Relaxed structures from a DFT study of Ce on Ge's site in GeSe2 (I-42d)

They can include metastable forms and reference structures, such as a clean host or a free molecule. Learned potentials proposed many of the starting structures, and made any amorphous part.

A periodic cell (1 Ce, 15 Ge and 32 Se atoms, charge -4), relaxed in HSE06 with forces of up to 0.14 eV/Å left:
48
Lattice="-11.5864 0 0 0 -11.5864 0 -5.7932 -5.7932 9.6418" pbc="T T T"
Ge -11.557 -5.822 0.042
Ge -5.775 -11.537 0.208
Ce -0.326 -11.242 0.259
Se -9.67 -9.764 0.78
Se -7.212 -7.184 0.967
Se -4.432 -4.285 1.073
Se -1.24 -7.425 1.236
Se -1.446 -1.956 1.18
Se -4.401 -10.014 1.423
Se -10.126 -4.529 1.384
Se -7.243 -1.363 1.407
Ge -11.182 -8.843 2.281
Ge -5.844 -8.407 2.46
Ge -5.894 -2.999 2.494
Ge -11.542 -3.048 2.59
Se -12.438 -10.674 2.947
Se -4.334 -13.181 3.612
Se -7.254 -9.922 3.605
Se -10.128 -13.207 3.716
Se -13.076 -4.485 3.726
Se -10.281 -7.306 3.802
Se -4.629 -7.003 3.83
Se -7.275 -4.321 3.761
Ge -2.846 -8.655 4.422
Ge -8.676 -8.611 4.945
Ge -14.487 -2.987 4.87
Ge -8.72 -14.524 5.344
Se -6.995 -12.5 5.728
Se -10.515 -4.87 5.722
Se -4.375 -10.006 5.891
Se -13.123 -12.98 5.964
Se -13.104 -7.251 5.981
Se -10.047 -10.066 6.169
Se -4.258 -4.353 6.229
Se -7.356 -7.212 6.276
Ge -14.586 -11.439 7.062
Ge -8.491 -11.566 7.163
Ge -8.982 -5.712 7.186
Ge -14.408 -5.917 7.342
Se -7.583 -15.61 8.023
Se -10.048 -13.024 8.297
Se -13 -10.113 8.251
Se -15.883 -12.918 8.369
Se -12.905 -15.996 8.466
Se -15.907 -7.165 8.6
Se -7.313 -10.173 8.666
Se -9.995 -7.138 8.805
Ge -11.542 -11.554 9.439

A periodic cell (1 Ce, 15 Ge and 32 Se atoms, charge -4), relaxed in HSE06:
48
Lattice="-11.5864 0 0 0 -11.5864 0 -5.7932 -5.7932 9.6418" pbc="T T T"
Ge -11.578 -5.84 0.05
Ge -5.761 -11.517 0.203
Ce -0.268 -11.257 0.219
Se -9.57 -9.682 0.849
Se -7.257 -7.226 0.978
Se -4.393 -4.258 1.067
Se -1.594 -1.986 1.192
Se -1.231 -7.429 1.276
Se -10.167 -4.5 1.367
Se -7.221 -1.373 1.387
Se -4.39 -10.023 1.455
Ge -11.118 -8.826 2.313
Ge -5.859 -8.42 2.479
Ge -11.661 -3.047 2.526
Ge -5.839 -2.971 2.461
Se -12.364 -10.612 3.038
Se -10.17 -13.211 3.642
Se -4.38 -13.177 3.711
Se -7.205 -9.955 3.687
Se -7.254 -4.364 3.654
Se -10.161 -7.269 3.799
Se -4.676 -6.972 3.818
Se -13.094 -4.479 3.791
Ge -2.844 -8.638 4.335
Ge -14.508 -2.996 4.934
Ge -8.656 -8.626 4.972
Ge -8.733 -14.571 5.055
Se -7.179 -12.668 5.729
Se -4.345 -10.021 5.846
Se -10.451 -4.663 5.753
Se -13.044 -7.262 5.915
Se -13.121 -12.992 6.007
Se -10.086 -10.065 6.171
Se -7.347 -7.183 6.284
Se -4.245 -4.41 6.28
Ge -14.58 -11.422 7.07
Ge -8.601 -11.598 7.195
Ge -8.928 -5.641 7.201
Ge -14.367 -6.005 7.334
Se -7.624 -15.518 8.007
Se -13.017 -10.102 8.302
Se -12.901 -16.019 8.444
Se -10.086 -13.013 8.413
Se -15.89 -12.903 8.36
Se -7.301 -10.207 8.581
Se -15.787 -7.291 8.589
Se -10.014 -7.108 8.731
Ge -11.591 -11.538 9.52

A periodic cell (1 Ce, 15 Ge and 32 Se atoms, charge +2), relaxed in DD-RSH-CAM:
48
Lattice="-11.5864 0 0 0 -11.5864 0 -5.7932 -5.7932 9.6418" pbc="T T T"
Ge -11.59 -5.794 0.012
Ge -5.79 -11.593 0.228
Ge -5.802 -5.798 0.207
Se -10.741 -10.761 0.894
Se -0.884 -0.787 0.866
Se -10.152 -4.282 1.141
Se -1.445 -7.29 1.173
Se -4.369 -10.173 1.449
Se -7.228 -7.282 1.371
Se -4.369 -4.339 1.385
Se -7.226 -1.433 1.425
Ge -11.467 -2.634 2.2
Ge -11.721 -8.92 2.261
Ge -5.794 -8.697 2.596
Ge -5.788 -2.886 2.589
Se -10.059 -7.579 3.29
Se -13.084 -3.986 3.278
Se -10.046 -12.939 3.552
Se -13.094 -10.229 3.626
Se -4.447 -12.946 3.822
Se -4.335 -7.273 3.791
Se -7.211 -4.308 3.83
Se -7.105 -10.206 3.879
Ge -8.82 -14.481 4.837
Ge -14.346 -14.238 4.761
Ge -8.808 -8.914 4.785
Ge -14.387 -8.707 4.884
Se -10.438 -4.384 5.706
Se -12.729 -7.25 5.755
Se -3.94 -4.478 5.969
Se -7.441 -13.042 6.096
Se -4.196 -10.169 6.12
Se -7.598 -7.123 6.06
Se -12.921 -13.067 6.184
Se -10.245 -10.112 6.175
Ge -14.02 -5.94 7.194
Ge -9.132 -5.632 7.21
Ge -14.386 -11.602 7.352
Ge -8.796 -11.579 7.351
Ce -5.79 -5.72 7.699
Se -15.406 -7.388 8.397
Se -7.81 -15.742 8.462
Se -15.907 -13.017 8.493
Se -7.253 -10.164 8.465
Se -12.932 -15.964 8.56
Se -10.162 -13.002 8.621
Se -13.002 -10.175 8.605
Se -10.208 -7.208 8.572

A periodic cell (1 Ce, 15 Ge and 32 Se atoms, charge +2), relaxed in DD-RSH-CAM:
48
Lattice="-11.5864 0 0 0 -11.5864 0 -5.7932 -5.7932 9.6418" pbc="T T T"
Ge -0.028 -5.79 0.03
Ge -5.794 -11.584 0.224
Ge -5.763 -5.831 0.239
Se -10.74 -10.853 0.944
Se -0.896 -0.858 0.931
Se -1.442 -7.352 1.133
Se -10.164 -4.311 1.175
Se -4.369 -10.157 1.433
Se -7.225 -7.298 1.382
Se -4.377 -4.31 1.405
Se -7.243 -1.395 1.446
Ge -11.723 -8.985 2.227
Ge -11.459 -2.649 2.257
Ge -5.809 -8.729 2.615
Ge -5.818 -2.867 2.601
Se -10.058 -7.677 3.24
Se -13.083 -3.982 3.311
Se -10.036 -12.935 3.585
Se -13.15 -10.257 3.596
Se -4.449 -12.947 3.846
Se -4.356 -7.246 3.77
Se -7.235 -4.301 3.82
Se -7.084 -10.228 3.944
Ge -14.354 -14.245 4.788
Ge -8.84 -8.961 4.805
Ge -14.283 -8.582 4.791
Ge -8.827 -14.481 4.872
Se -12.588 -7.157 5.59
Se -10.494 -4.33 5.716
Se -7.749 -7.086 5.898
Se -3.871 -4.523 5.897
Se -7.428 -13.029 6.096
Se -12.971 -12.926 6.143
Se -10.274 -10.165 6.195
Se -4.102 -9.795 6.337
Ge -13.912 -5.95 7.093
Ge -9.208 -5.623 7.204
Ge -8.796 -11.6 7.369
Ge -14.388 -11.526 7.424
Ce -5.826 -5.829 7.662
Se -15.122 -7.578 8.31
Se -15.937 -12.975 8.446
Se -7.919 -15.765 8.466
Se -7.277 -10.152 8.492
Se -10.303 -7.229 8.527
Se -12.995 -15.979 8.579
Se -10.131 -13.037 8.659
Se -12.938 -10.166 8.667

A periodic cell (1 Ce, 15 Ge and 32 Se atoms), relaxed in DD-RSH-CAM with forces of up to 0.19 eV/Å left:
48
Lattice="-11.5864 0 0 0 -11.5864 0 -5.7932 -5.7932 9.6418" pbc="T T T"
Ge -5.772 -0.005 0.004
Ce -11.094 -0.442 0.594
Se -7.205 -7.234 1.126
Se -4.366 -10.13 1.197
Se -9.952 -9.686 1.172
Se -1.399 -7.15 1.2
Se -4.396 -4.323 1.164
Se -10.302 -4.235 1.196
Se -7.202 -1.447 1.219
Se -1.73 -1.692 1.373
Ge -5.778 -8.643 2.369
Ge -11.471 -8.467 2.442
Ge -5.833 -2.951 2.424
Ge -11.885 -3.107 2.543
Se -12.892 -10.044 3.49
Se -4.268 -7.247 3.525
Se -10.378 -13.168 3.607
Se -7.218 -9.997 3.647
Se -7.348 -4.354 3.555
Se -4.451 -13.156 3.738
Se -10.124 -7.046 3.758
Se -13.14 -4.535 3.879
Ge -2.84 -8.713 4.705
Ge -8.69 -14.463 4.803
Ge -8.667 -8.552 4.84
Ge -3.002 -2.997 4.934
Se -4.271 -10.231 5.8
Se -7.286 -12.927 5.888
Se -10.116 -10.067 5.944
Se -12.97 -7.286 5.89
Se -13.106 -13.121 6.053
Se -7.21 -7.213 6.104
Se -4.37 -4.448 6.173
Se -9.977 -4.259 6.207
Ge -8.721 -11.534 7.147
Ge -14.484 -11.572 7.168
Ge -14.42 -5.943 7.175
Ge -8.524 -5.74 7.41
Se -15.732 -7.543 8.23
Se -7.267 -10.118 8.34
Se -13.083 -16.044 8.44
Se -15.977 -12.95 8.361
Se -10.146 -12.966 8.366
Se -13.08 -10.134 8.407
Se -10.118 -7.187 8.418
Se -6.989 -16.213 8.763
Ge -11.599 -11.555 9.574
Ge -5.83 -11.525 9.561

A periodic cell (1 Ce, 15 Ge and 32 Se atoms, charge -1, net moment 1 μB), relaxed in DD-RSH-CAM:
48
Lattice="-11.5864 0 0 0 -11.5864 0 -5.7932 -5.7932 9.6418" pbc="T T T"
Ge -5.776 -0.025 0.006
Ce -10.917 -0.466 0.648
Se -9.865 -9.493 1.14
Se -7.211 -7.235 1.106
Se -4.377 -10.131 1.189
Se -1.403 -7.084 1.227
Se -4.397 -4.307 1.158
Se -10.3 -4.237 1.241
Se -7.205 -1.454 1.247
Se -1.738 -1.724 1.407
Ge -5.789 -8.645 2.362
Ge -11.431 -8.425 2.409
Ge -5.842 -2.972 2.448
Ge -11.92 -3.103 2.562
Se -12.88 -10.021 3.413
Se -4.263 -7.251 3.498
Se -7.353 -4.374 3.58
Se -10.372 -13.21 3.681
Se -7.214 -9.987 3.667
Se -4.46 -13.183 3.762
Se -10.136 -7.022 3.817
Se -13.116 -4.538 3.945
Ge -2.819 -8.725 4.663
Ge -8.7 -14.489 4.845
Ge -8.671 -8.535 4.855
Ge -2.997 -3.01 4.97
Se -4.255 -10.273 5.714
Se -12.944 -7.307 5.838
Se -7.274 -12.948 5.911
Se -10.112 -10.081 5.939
Se -13.1 -13.123 6.084
Se -7.225 -7.22 6.139
Se -4.364 -4.457 6.211
Se -9.99 -4.29 6.224
Ge -8.705 -11.534 7.147
Ge -14.485 -11.55 7.153
Ge -14.446 -6.043 7.15
Ge -8.497 -5.704 7.458
Se -15.738 -7.673 8.084
Se -15.987 -12.907 8.345
Se -7.272 -10.094 8.337
Se -10.136 -12.958 8.371
Se -13.09 -10.122 8.421
Se -10.117 -7.185 8.418
Se -13.145 -16.124 8.457
Se -7.001 -16.154 8.748
Ge -11.597 -11.55 9.574
Ge -5.83 -11.489 9.573

A periodic cell (1 Ce, 15 Ge and 32 Se atoms, charge -2), relaxed in DD-RSH-CAM:
48
Lattice="-11.5864 0 0 0 -11.5864 0 -5.7932 -5.7932 9.6418" pbc="T T T"
Ge -11.552 -5.778 0.01
Ge -5.829 -11.667 0.138
Ce -11.54 -11.75 0.363
Se -1.942 -1.941 0.803
Se -7.161 -7.284 1.141
Se -4.282 -4.35 1.068
Se -9.939 -9.674 1.174
Se -4.386 -10.22 1.336
Se -1.365 -7.187 1.282
Se -10.305 -4.283 1.325
Se -7.185 -1.554 1.402
Ge -11.968 -2.835 2.285
Ge -5.781 -8.678 2.449
Ge -11.432 -8.524 2.502
Ge -5.689 -3.066 2.481
Se -10.803 -12.531 2.944
Se -12.906 -10.051 3.595
Se -4.301 -7.236 3.588
Se -4.286 -13.149 3.671
Se -7.207 -10.029 3.744
Se -6.887 -4.52 3.805
Se -13.018 -4.341 3.786
Se -10.128 -7.122 3.877
Ge -8.713 -2.907 4.363
Ge -14.413 -8.652 4.77
Ge -14.503 -14.546 4.956
Ge -8.662 -8.617 4.96
Se -7.241 -13.182 5.915
Se -4.235 -10.167 5.918
Se -12.971 -7.183 5.922
Se -10.055 -4.32 5.898
Se -10.045 -10.196 6.048
Se -13.035 -13.098 6.12
Se -4.296 -4.409 6.219
Se -7.293 -7.208 6.256
Ge -8.583 -11.753 7.111
Ge -14.43 -11.554 7.226
Ge -14.396 -5.896 7.294
Ge -8.784 -5.647 7.295
Se -7.207 -10.274 8.335
Se -10.11 -13.075 8.375
Se -15.672 -7.451 8.425
Se -10.265 -7.182 8.395
Se -15.847 -12.962 8.461
Se -12.99 -10.16 8.46
Se -13.05 -16.028 8.575
Se -7.446 -15.875 8.626
Ge -11.51 -11.626 9.592

A periodic cell (1 Ce, 15 Ge and 32 Se atoms, charge -2, net moment 2 μB), relaxed in DD-RSH-CAM:
48
Lattice="-11.5864 0 0 0 -11.5864 0 -5.7932 -5.7932 9.6418" pbc="T T T"
Ge -5.803 -11.627 0.077
Ce -11.474 -11.723 0.394
Se -1.993 -1.914 1.032
Se -7.183 -7.3 1.141
Se -4.287 -4.336 1.079
Se -4.375 -10.2 1.306
Se -9.786 -9.607 1.27
Se -1.349 -7.22 1.271
Se -10.329 -4.302 1.281
Se -7.161 -1.531 1.317
Ge -12.001 -2.942 2.348
Ge -5.782 -8.684 2.44
Ge -5.705 -3.024 2.446
Ge -11.362 -8.508 2.495
Se -10.63 -12.852 3.2
Se -12.84 -10.063 3.556
Se -4.265 -7.271 3.561
Se -7.067 -4.461 3.648
Se -4.383 -13.173 3.779
Se -7.165 -10.017 3.798
Se -13.097 -4.443 3.812
Se -10.111 -7.081 3.897
Ge -8.723 -2.838 4.478
Ge -14.383 -8.707 4.738
Ge -8.654 -8.588 4.957
Ge -14.527 -3.005 4.977
Se -7.279 -13.034 5.869
Se -4.232 -10.216 5.854
Se -12.938 -7.234 5.872
Se -10.119 -4.226 5.884
Se -13.05 -13.12 6.108
Se -10.082 -10.129 6.056
Se -7.295 -7.15 6.224
Se -4.31 -4.455 6.239
Ge -8.657 -11.674 7.146
Ge -14.445 -11.578 7.209
Ge -14.394 -5.982 7.255
Ge -8.753 -5.56 7.26
Se -7.225 -10.244 8.345
Se -10.211 -7.126 8.344
Se -15.906 -12.983 8.399
Se -10.106 -13.048 8.421
Se -15.596 -7.545 8.404
Se -13.057 -16.047 8.495
Se -7.418 -15.781 8.515
Se -13.028 -10.187 8.477
Ge -11.537 -11.617 9.629
Ge -5.784 -11.591 9.626

A periodic cell (1 Ce, 15 Ge and 32 Se atoms, charge -3, net moment 1 μB), relaxed in DD-RSH-CAM:
48
Lattice="-11.5864 0 0 0 -11.5864 0 -5.7932 -5.7932 9.6418" pbc="T T T"
Ge -11.554 -5.773 0.045
Ge -5.821 -0.093 0.136
Ce -11.59 -11.657 0.301
Se -2.027 -1.996 0.845
Se -4.26 -4.321 1
Se -7.171 -7.308 1.128
Se -9.775 -9.647 1.266
Se -1.311 -7.244 1.306
Se -4.397 -10.232 1.362
Se -10.332 -4.268 1.366
Se -7.171 -1.572 1.408
Ge -12.036 -2.803 2.304
Ge -5.784 -8.675 2.461
Ge -11.339 -8.564 2.52
Ge -5.659 -3.087 2.473
Se -10.844 -12.561 3.02
Se -12.868 -10.078 3.595
Se -4.271 -7.247 3.568
Se -4.322 -13.171 3.734
Se -7.155 -10.02 3.822
Se -6.826 -4.562 3.795
Se -13.058 -4.36 3.8
Se -10.115 -7.123 3.927
Ge -8.718 -2.936 4.214
Ge -14.375 -8.666 4.748
Ge -14.516 -14.576 4.99
Ge -8.637 -8.601 5.001
Se -7.296 -13.125 5.782
Se -10.12 -4.286 5.766
Se -4.225 -10.176 5.883
Se -12.943 -7.186 5.891
Se -13.048 -13.112 6.142
Se -10.038 -10.149 6.108
Se -7.31 -7.136 6.277
Se -4.292 -4.436 6.278
Ge -8.604 -11.777 7.098
Ge -14.443 -11.557 7.224
Ge -8.83 -5.53 7.23
Ge -14.39 -5.966 7.305
Se -7.225 -10.312 8.345
Se -10.112 -13.091 8.395
Se -15.615 -7.518 8.442
Se -10.246 -7.132 8.353
Se -7.565 -15.702 8.508
Se -15.851 -12.952 8.48
Se -13.002 -10.177 8.47
Se -13.049 -16.06 8.566
Ge -11.512 -11.632 9.605

A periodic cell (1 Ce, 15 Ge and 32 Se atoms, charge +1, net moment 1 μB), relaxed in DD-RSH-CAM with forces of up to 0.14 eV/Å left:
48
Lattice="-11.5864 0 0 0 -11.5864 0 -5.7932 -5.7932 9.6418" pbc="T T T"
Ge -11.588 -5.656 0.014
Se -10.341 -9.319 0.917
Se -7.322 -7.277 0.995
Se -7.032 -1.768 0.97
Se -4.43 -10.206 1.052
Se -4.344 -4.487 1.17
Se -1.558 -6.919 1.259
Se -10.13 -4.306 1.303
Ce -9.636 -11.934 1.43
Se -12.489 -1.206 1.563
Ge -5.927 -8.754 2.183
Ge -11.775 -8.418 2.453
Ge -5.685 -3.073 2.455
Ge -11.636 -3.031 2.614
Se -7.452 -10.198 3.355
Se -4.516 -7.326 3.43
Se -4.291 -13.077 3.466
Se -13.152 -10.021 3.514
Se -7.217 -4.411 3.633
Se -13.081 -4.438 3.796
Se -10.387 -7.172 3.91
Se -10.183 -13.306 4.046
Ge -8.858 -8.766 4.684
Ge -3.069 -8.68 4.714
Ge -14.462 -14.419 4.805
Ge -8.448 -14.562 5.042
Se -7.229 -7.503 5.785
Se -13.1 -12.935 6.007
Se -10.116 -10.29 5.954
Se -4.457 -10.081 5.967
Se -4.46 -4.111 5.987
Se -13.346 -7.225 6.069
Se -7.065 -13.038 6.161
Se -9.842 -4.403 6.304
Ge -14.542 -11.458 7.145
Ge -14.845 -5.771 7.103
Ge -8.606 -11.583 7.237
Ge -8.461 -6.076 7.18
Se -13.006 -10.107 8.328
Se -10.115 -7.359 8.317
Se -5.064 -6.827 8.329
Se -10.115 -13.012 8.366
Se -15.933 -12.85 8.409
Se -7.25 -10.052 8.421
Se -6.661 -5.074 8.409
Se -13.441 -16.216 8.694
Ge -11.62 -11.608 9.528
Ge -11.552 -5.9 9.464

A periodic cell (1 Ce, 15 Ge and 32 Se atoms, charge -4), relaxed in DD-RSH-CAM with forces of up to 0.12 eV/Å left:
48
Lattice="-11.5864 0 0 0 -11.5864 0 -5.7932 -5.7932 9.6418" pbc="T T T"
Ge -11.57 -5.776 0.046
Ge -5.756 -11.547 0.22
Ce -0.305 -11.316 0.213
Se -9.733 -9.762 0.704
Se -7.208 -7.185 0.974
Se -4.453 -4.306 1.109
Se -1.268 -7.356 1.239
Se -1.413 -1.975 1.191
Se -4.391 -10.019 1.436
Se -10.107 -4.513 1.384
Se -7.228 -1.363 1.42
Ge -11.228 -8.831 2.217
Ge -5.845 -8.421 2.458
Ge -5.91 -3.008 2.528
Ge -11.519 -3.057 2.618
Se -12.457 -10.682 2.843
Se -4.328 -13.192 3.615
Se -7.295 -9.922 3.565
Se -10.134 -13.206 3.759
Se -10.304 -7.324 3.766
Se -4.636 -7.011 3.829
Se -13.063 -4.474 3.758
Se -7.293 -4.302 3.818
Ge -2.851 -8.657 4.426
Ge -8.701 -8.613 4.919
Ge -14.475 -2.972 4.888
Ge -8.736 -14.501 5.408
Se -6.993 -12.494 5.733
Se -10.494 -4.898 5.735
Se -4.379 -9.983 5.908
Se -13.113 -12.95 5.964
Se -13.093 -7.254 5.97
Se -10.068 -10.064 6.15
Se -4.24 -4.35 6.239
Se -7.359 -7.231 6.252
Ge -8.486 -11.535 7.147
Ge -14.592 -11.426 7.062
Ge -8.967 -5.742 7.196
Ge -14.379 -5.914 7.334
Se -7.553 -15.669 8.071
Se -12.99 -10.118 8.247
Se -10.043 -13 8.264
Se -15.902 -12.879 8.376
Se -12.885 -16.009 8.479
Se -15.861 -7.19 8.589
Se -7.329 -10.138 8.658
Se -9.982 -7.158 8.822
Ge -11.54 -11.56 9.44

A periodic cell (1 Ce, 15 Ge and 32 Se atoms, charge -4), relaxed in DD-RSH-CAM:
48
Lattice="-11.5864 0 0 0 -11.5864 0 -5.7932 -5.7932 9.6418" pbc="T T T"
Ge -11.585 -5.815 0.041
Ge -5.75 -11.524 0.207
Ce -0.258 -11.314 0.202
Se -9.592 -9.674 0.811
Se -7.251 -7.229 0.976
Se -4.4 -4.266 1.081
Se -1.607 -1.999 1.232
Se -1.236 -7.39 1.275
Se -10.176 -4.489 1.37
Se -7.207 -1.375 1.396
Se -4.386 -10.021 1.452
Ge -11.138 -8.825 2.276
Ge -5.864 -8.429 2.475
Ge -5.837 -2.974 2.477
Ge -11.657 -3.05 2.556
Se -12.375 -10.615 3.002
Se -10.17 -13.204 3.657
Se -4.38 -13.183 3.725
Se -7.223 -9.954 3.675
Se -7.256 -4.36 3.673
Se -10.168 -7.275 3.767
Se -4.684 -6.98 3.813
Se -13.091 -4.477 3.816
Ge -2.843 -8.634 4.324
Ge -14.503 -2.992 4.949
Ge -8.673 -8.624 4.956
Ge -8.74 -14.568 5.073
Se -7.18 -12.664 5.739
Se -4.336 -10.015 5.837
Se -10.445 -4.678 5.756
Se -13.034 -7.269 5.9
Se -13.128 -12.983 6.023
Se -10.094 -10.066 6.156
Se -7.35 -7.188 6.263
Se -4.228 -4.415 6.293
Ge -14.579 -11.407 7.078
Ge -8.603 -11.582 7.191
Ge -8.923 -5.652 7.199
Ge -14.346 -6.014 7.327
Se -7.613 -15.541 8.025
Se -13.018 -10.086 8.31
Se -12.889 -16.032 8.445
Se -10.084 -12.994 8.416
Se -15.899 -12.884 8.358
Se -7.306 -10.186 8.568
Se -15.747 -7.319 8.584
Se -10 -7.111 8.74
Ge -11.598 -11.531 9.521

A periodic cell (16 Ge and 32 Se atoms), relaxed in HSE06 with forces of up to 0.11 eV/Å left:
48
Lattice="-11.5864 0 0 0 -11.5864 0 -5.7932 -5.7932 9.6418" pbc="T T T"
Ge -5.801 -11.586 0.002
Ge -5.807 -5.792 0.029
Se -10.172 -10.138 1.176
Se -4.386 -10.14 1.217
Se -7.231 -7.245 1.23
Se -1.44 -7.239 1.182
Se -4.384 -4.351 1.24
Se -10.172 -4.343 1.192
Se -7.225 -1.451 1.203
Se -1.414 -1.444 1.175
Ge -11.598 -8.69 2.378
Ge -5.802 -8.692 2.43
Ge -11.59 -2.89 2.392
Ge -5.802 -2.882 2.428
Se -10.149 -13.041 3.592
Se -4.351 -13.032 3.619
Se -13.035 -10.109 3.598
Se -7.245 -10.122 3.632
Se -10.142 -7.277 3.588
Se -4.345 -7.262 3.621
Se -13.049 -4.307 3.601
Se -7.25 -4.308 3.628
Ge -2.898 -14.467 4.815
Ge -14.477 -8.688 4.815
Ge -8.716 -8.701 4.817
Ge -8.721 -2.889 4.811
Se -13.054 -13.034 6.031
Se -7.304 -13.033 6.027
Se -10.152 -10.139 6.021
Se -4.308 -10.138 6.024
Se -13.05 -7.237 6.005
Se -7.3 -7.247 6.018
Se -10.149 -4.347 5.997
Se -4.318 -4.34 6.014
Ge -14.473 -11.581 7.234
Ge -8.718 -11.574 7.229
Ge -14.477 -5.791 7.208
Ge -8.719 -5.784 7.205
Se -13.045 -15.96 8.438
Se -7.25 -15.941 8.395
Se -15.937 -12.999 8.424
Se -7.248 -10.158 8.419
Se -15.936 -7.206 8.406
Se -10.136 -7.207 8.44
Se -10.142 -12.994 8.46
Se -13.032 -10.159 8.453
Ge -5.804 -11.579 9.628
Ge -5.803 -5.78 9.602

A periodic cell (16 Ge and 32 Se atoms), relaxed in DD-RSH-CAM:
48
Lattice="-11.5864 0 0 0 -11.5864 0 -5.7932 -5.7932 9.6418" pbc="T T T"
Ge -11.601 -11.602 0.031
Ge -11.595 -5.78 0.03
Se -4.394 -10.154 1.204
Se -10.177 -10.144 1.219
Se -7.218 -7.25 1.182
Se -1.432 -7.247 1.21
Se -4.386 -4.358 1.225
Se -7.217 -1.463 1.219
Se -1.436 -1.456 1.244
Se -10.173 -4.351 1.253
Ge -11.597 -8.689 2.42
Ge -5.807 -8.694 2.403
Ge -11.592 -2.892 2.449
Ge -5.802 -2.907 2.43
Se -10.131 -13.069 3.642
Se -4.345 -13.074 3.626
Se -13.044 -10.11 3.623
Se -7.249 -10.114 3.611
Se -10.146 -7.27 3.622
Se -4.358 -7.268 3.6
Se -7.241 -4.329 3.642
Se -13.023 -4.313 3.662
Ge -8.684 -14.489 4.849
Ge -8.694 -8.694 4.818
Ge -2.92 -8.693 4.811
Ge -14.498 -14.49 4.851
Se -10.105 -10.153 6.021
Se -4.336 -10.142 6.018
Se -7.272 -7.256 6.03
Se -13.094 -7.247 6.023
Se -10.11 -4.352 6.046
Se -4.343 -4.357 6.041
Se -13.08 -13.043 6.059
Se -7.267 -13.048 6.064
Ge -14.5 -11.574 7.24
Ge -8.681 -11.577 7.248
Ge -14.514 -5.808 7.242
Ge -8.696 -5.815 7.25
Se -13.053 -15.976 8.442
Se -10.134 -13.002 8.438
Se -13.035 -10.157 8.429
Se -10.154 -7.236 8.439
Se -7.254 -15.979 8.463
Se -15.932 -12.988 8.469
Se -7.244 -10.151 8.463
Se -15.945 -7.225 8.466
Ge -11.591 -11.582 9.635
Ge -11.601 -5.812 9.641

A periodic cell (1 Ce, 15 Ge and 32 Se atoms, charge +2), relaxed in HSE06:
48
Lattice="-11.5864 0 0 0 -11.5864 0 -5.7932 -5.7932 9.6418" pbc="T T T"
Ge -0.023 -5.788 0.038
Ge -5.807 -11.582 0.22
Ge -5.763 -5.832 0.252
Se -10.727 -10.86 0.922
Se -0.896 -0.864 0.918
Se -1.445 -7.359 1.128
Se -10.151 -4.314 1.184
Se -4.37 -10.156 1.421
Se -7.237 -7.296 1.392
Se -4.368 -4.312 1.415
Se -7.255 -1.397 1.444
Ge -11.718 -8.996 2.213
Ge -11.461 -2.653 2.256
Ge -5.81 -8.73 2.615
Ge -5.819 -2.864 2.602
Se -10.058 -7.682 3.237
Se -13.087 -3.982 3.321
Se -10.043 -12.929 3.585
Se -13.147 -10.262 3.592
Se -4.448 -12.936 3.839
Se -4.349 -7.237 3.756
Se -7.233 -4.298 3.834
Se -7.074 -10.235 3.952
Ge -14.359 -14.239 4.796
Ge -8.839 -8.97 4.803
Ge -14.281 -8.579 4.779
Ge -8.829 -14.473 4.879
Se -12.591 -7.14 5.575
Se -10.495 -4.318 5.734
Se -7.748 -7.084 5.885
Se -3.889 -4.507 5.924
Se -7.419 -13.034 6.111
Se -12.956 -12.93 6.148
Se -10.283 -10.161 6.199
Se -4.098 -9.809 6.317
Ge -13.926 -5.952 7.094
Ge -9.198 -5.623 7.205
Ge -8.799 -11.599 7.37
Ge -14.379 -11.525 7.424
Ce -5.837 -5.856 7.651
Se -15.138 -7.578 8.311
Se -15.938 -12.97 8.443
Se -7.887 -15.772 8.452
Se -7.281 -10.153 8.501
Se -10.308 -7.224 8.526
Se -13.003 -15.97 8.572
Se -10.128 -13.038 8.667
Se -12.936 -10.162 8.678

A periodic cell (1 Ce, 15 Ge and 32 Se atoms, charge +1, net moment 1 μB), relaxed in HSE06:
48
Lattice="-11.5864 0 0 0 -11.5864 0 -5.7932 -5.7932 9.6418" pbc="T T T"
Ge -11.589 -5.648 0.021
Se -10.354 -9.33 0.911
Se -7.317 -7.273 0.998
Se -7.032 -1.768 0.99
Se -4.427 -10.212 1.056
Se -4.331 -4.491 1.173
Se -1.561 -6.922 1.251
Se -10.114 -4.301 1.305
Ce -9.642 -11.929 1.415
Se -12.487 -1.201 1.556
Ge -5.925 -8.759 2.184
Ge -11.78 -8.418 2.452
Ge -5.679 -3.079 2.46
Ge -11.638 -3.031 2.604
Se -7.441 -10.208 3.363
Se -4.515 -7.323 3.429
Se -4.295 -13.067 3.472
Se -13.151 -10.03 3.516
Se -7.222 -4.413 3.633
Se -13.084 -4.434 3.795
Se -10.389 -7.168 3.907
Se -10.189 -13.301 4.04
Ge -8.86 -8.772 4.675
Ge -3.062 -8.674 4.714
Ge -14.466 -14.417 4.811
Ge -8.454 -14.562 5.039
Se -7.24 -7.501 5.775
Se -13.094 -12.934 6.005
Se -10.124 -10.287 5.955
Se -4.454 -10.071 5.973
Se -4.463 -4.109 5.997
Se -13.328 -7.219 6.064
Se -7.063 -13.043 6.161
Se -9.84 -4.408 6.307
Ge -14.542 -11.459 7.146
Ge -14.844 -5.775 7.103
Ge -8.61 -11.585 7.232
Ge -8.456 -6.078 7.192
Se -13.005 -10.103 8.324
Se -10.116 -7.363 8.316
Se -5.072 -6.835 8.314
Se -10.118 -13.013 8.365
Se -15.936 -12.848 8.414
Se -7.252 -10.05 8.415
Se -6.655 -5.076 8.412
Se -13.445 -16.219 8.7
Ge -11.617 -11.602 9.529
Ge -11.555 -5.907 9.472
